Simulation summary

Q: What does optB86b-vdW give for a Sb atom occupying a Si lattice site (SbSi) in ordered Ge0.75Si0.25 (P63mc, hexagonal) (1 out of 8) (remark: doubtful: it includes the strain energy of another functional's geometry)?
A: The ΔE_sub is 0.70 eV.

Q: What does rev-vdW-DF2 give for I substituting for S in Ge2SSe (Pmn21) (1 in 8)?
A: The theoretical maximum gap around the Fermi energy is 0.839 eV and the theoretical gap between the highest occupied and lowest unoccupied levels is 0.000 eV.
As measured, undoped Ge2SSe (alloy, Pnma) has a band gap of 1.28 eV (optical absorption).

Q: What does DFT-r2SCAN give for an isolated sheet of TiSnS2Se2 (remark: doubtful)?
A: The electron work function is 6.01 eV.

Task: estimate the DFT-r2SCAN result for Y2ZnS4 thiospinel (remark: doubtful: it includes the strain energy of another functional's geometry).
Answer: formation energy per atom -1.95 eV atom⁻¹

Task: estimate the DFT-PBE result for an isolated sheet of 2H-WSSe (2-layer-thick film) (remark: doubtful).
Answer: CBM depth below vacuum 3.24 eV

Q: What does vdW-DF give for a neutral Mg-site vacancy (VMg) in brucite H2MgO2 (supercell of 45 atoms)?
A: The net spin magnetisation per cell is 2 Bohr magnetons and the largest local magnetic moment (spin contribution) is 0.233 Bohr magnetons.

Q: What does DFT-PBEsol give for B2 RuTi (Pm-3m, cubic)?
A: The near-Fermi-level density of states (DOS, window half-width ≈ 0.2 eV) is 0.269 states/eV per atom and the mean Fermi velocity ⟨vF⟩ is 6.599 10⁵ m/s.

Task: estimate the DFT-PBEsol result for a (311) slab of Au (approx. thickness 9 Å, Ag instead of the outermost Au).
Answer: mean nearest-neighbour (NN) spacing 2.804 Å, thickness between the outermost atoms 7.114 Å and nearest-neighbor distance between a substituted site and the rest of the film 2.789 Å

Task: estimate the r2SCAN+D3(BJ) result for a neutral S-site vacancy (VS) (3-fold site) in Ge3C2S2 (P3, trigonal) (supercell of 28 atoms) (remark: doubtful: the cells may differ in a second way, such as a distortion that only some of them made, so their differences needn't come from the stated change).
Answer: near-Fermi-level density of states (DOS, window half-width ≈ 0.4 eV) 0.195 states/eV per atom

Q: What does DFT-PBE give for the (100) surface of FePCl (Pmn21, orthorhombic) (thickness t = 6.6 Å) (remark: doubtful)?
A: The mean nearest-neighbour (NN) spacing is 2.108 Å, the separation of the film's two opposite outermost atomic planes is 7.673 Å and the shortest interatomic distance is 2.064 Å.

Task: estimate the DFT (LDA) result for the (11-20) surface of AlCu (R-3m, rhombohedral) (thickness t = 7.0 Å) (remark: doubtful: it includes the strain energy of another functional's geometry).
Answer: surface formation energy 1.55 J m⁻²

Q: What does DFT (LDA) give for LaFeNi4 (P-6m2, hexagonal)?
A: The near-Fermi-level density of states (DOS, window half-width ≈ 0.4 eV) is 1.054 states/eV per atom, the spin polarization P close to the Fermi level is -50.48 % and the largest local magnetic moment (spin contribution) is 2.655 Bohr magnetons.
As measured, LaFeNi4 (alloy, P6/mmm) has an ordered moment of 2.11 μB (for Fe, 20 K, neutron powder diffraction).